## AgCuAl in Imm2, orthorhombic, external pressure of 6 GPa
DFT-PBEsol results
calculated E_gap: 0.00 eV

## CuZr in Cm
revPBE results
calculated E_gap: 0.00 eV

## tetragonal MgF2, external pressure of 7.5 GPa
PW91 results
calculated E_gap: 7.67 eV
experimental value: MgF2 (P42/mnm) at ambient pressure: band gap = 12.4 eV (reflectance)

## cubic K2PtBr6 in Fm-3m, cubic, strained +2.4% in shear between [110] and [001]
PBE0@PBE results
calculated E_gap: 2.78 eV

## Ag10Cu2Sn3Sb in Pm, -1.6% uniaxial strain along [010]
DFT-PBEsol results
calculated E_gap: 0.00 eV

## LiMg7 in P-6m2, hexagonal
DFT-r2SCAN results
calculated E_gap: 0.00 eV

## Na2NiTiO4 in P2/m
DFT-HSE06 results
calculated E_gap: 2.89 eV

## cubic Laves phase Au2Pb
DFT-PBE results
calculated E_gap: 0.00 eV
experimental value: band gap = 0 eV (a metal, no gap)